Q: What does PET-OMat-S (machine-learned potential) give for RbTcF6 (Fm-3m) (+1% biaxial strain in the (110) plane)?
A: The atomic volume is 26.4 Å³/atom.

Task: estimate the r²SCAN+D4 result for Al4GaInN3P3 (Cm) (+3% uniaxial strain along [100]).
Answer: atomic volume 15.9 Å³/atom

Q: What does HISS give for BeCu2SnTe4 (I-4)?
A: The atomic volume is 26.9 Å³/atom.

Q: What does BEEF-vdW give for Hf3ScN2S2 (P3m1)?
A: The atomic volume is 14.5 Å³/atom.

When InLiCs2Cl6 (R-3m) is measured, the volume is 28.02 Å³/atom (diffraction).
Task: estimate the PET-OMat-S (machine-learned potential) result for InLiCs2Cl6 (P-3m1).
Answer: atomic volume 31.0 Å³/atom

Q: What does PBE0 give for Au2LiNaF8 (C2/m) (+3.6% biaxial strain in the (001) plane)?
A: The atomic volume is 15.5 Å³/atom.

Q: What does GGA-PBEsol give for AlNi6Nb (P-6m2)?
A: The atomic volume is 11.4 Å³/atom.

Task: estimate the HSE result for RuWTa4 (P4/mmm).
Answer: atomic volume 16.8 Å³/atom

Q: What does GGA-PBEsol give for V2BiLuO8 (I-4)?
A: The atomic volume is 11.9 Å³/atom.

Task: estimate the r²SCAN result for Co2Ni4In2BC (I4/mmm).
Answer: atomic volume 11.5 Å³/atom

Q: What does optB88-vdW give for Al4Ni5Sc (P4/mmm)?
A: The atomic volume is 12.7 Å³/atom.

Q: What does HSE give for Rb2Al2SiGe (Amm2)?
A: The atomic volume is 30.8 Å³/atom.

Task: estimate the HSE result for BaZnIn2Ge (Imm2).
Answer: atomic volume 26.3 Å³/atom

Experiment gives Ga2O3 (C2/m) a volume of 10.44 Å³/atom (273 K, diffraction).
Q: What does r²SCAN-L give for gallium(III) oxide (R-3)?
A: The atomic volume is 10.2 Å³/atom.

Task: estimate the GGA-PBEsol result for Rb3WO3F3 (R3).
Answer: atomic volume 18.9 Å³/atom

Q: What does r²SCAN give for Sb2SiO5 (Cmc21) (remark: doubtful: it relaxed to a cell whose proportions differ from the given one's by over 8%)?
A: The atomic volume is 13.6 Å³/atom.